Calculated properties

Compound & Space group & System & Functional & Volume [Å³/atom] & measured \\
\hline
PdNi6Cu2Sn3 & P-3m1 & - & DFT-PBE & 13.7 & - \\
tetragonal PdNiGaAl & P4mm & - & DFT-PBE & 13.6 & - \\
hexagonal GaP (gallium phosphide) & P63/mmc & under 1.5 GPa & rev-vdW-DF2 & 22.7 & GaP (F-43m) at ambient pressure: volume = 20.24 Å³/atom (diffraction) \\
orthorhombic SnPbGe2 & Pmm2 & ε_biax = -2.4% in the (100) plane & PET-OMAD-S (machine-learned potential) & 29.3 & - \\
orthorhombic FeNiB2 & Amm2 & - & DFT-PBE & 8.0 & - \\
orthorhombic Nb2CSi & Pmmn & - & DFT-r2SCAN & 14.2 & - \\
21R-silicon carbide & - & - & DFT-PBE & 10.5 & SiC (P3m1): volume = 10.34 Å³/atom (diffraction) \\
monoclinic hafnium oxide & - & - & MACE-MPA-0 (machine-learned potential) & 11.8 & volume = 11.53 Å³/atom (diffraction) \\
monoclinic YSc2GaN4 & C2/m & - & DFT-PBEsol & 11.6 & - \\
orthorhombic YScAl2N4 & Cmmm & under 4 GPa & PET-MAD-S 1.6 (machine-learned potential) & 10.8 & - \\
rhombohedral NiSnAs2 & R3m & uniaxial strain ∥ [11-20]: -1% & DFT-PBE & 23.4 & - \\
Au2Ni3Sn2 & C2/m & +1.5% uniaxial strain along [001] & PET-OMat-S (machine-learned potential) & 17.4 & - \\
ScB5N6 & P-62m & - & r2SCAN+D3(BJ) & 9.5 & - \\
hexagonal-diamond germanium & P63/mmc & ε_biax = +2.4% in the (10-10) plane & GFN1-xTB (tight binding) & 25.1 & unstrained Ge (Fd-3m): volume = 22.63 Å³/atom (298 K, diffraction) \\
CaSc2Sn2 & P4mm & at 6 GPa & DFT-PBEsol & 29.1 & - \\
tetragonal CaZrO2I2 & P4mm & under 0.5 GPa & PBE+D3(BJ) & 21.6 & - \\
tetragonal TaTiNb2Cu4 & P4mm & under 16 GPa & DFT-PBEsol & 13.3 & - \\
nordenskiöldine (CaB2SnO6) & - & ε_biax = -0.5% in the (10-10) plane & DFT-PBE & 11.3 & unstrained CaB2SnO6 (R-3): volume = 10.96 Å³/atom (diffraction) \\
hexagonal K6ZnSe4 & P63mc & - & DFT-PBE & 33.4 & - \\
hexagonal ordered Zr0.5Hf0.5N & P-6m2 & - & PET-OMat-S (machine-learned potential) & 11.9 & - \\
CuInSSe & R3m & - & DFT-PBE & 23.5 & - \\
orthorhombic Mg2Sn3O5 & Imm2 & - & SevenNet-0 (machine-learned potential) & 17.4 & - \\
trigonal PbZnSSe & P3m1 & - & DFT-PBE & 29.1 & - \\
tetragonal KYTi2O6 & P4/mmm & under 1.5 GPa & DFT-PBE & 11.7 & - \\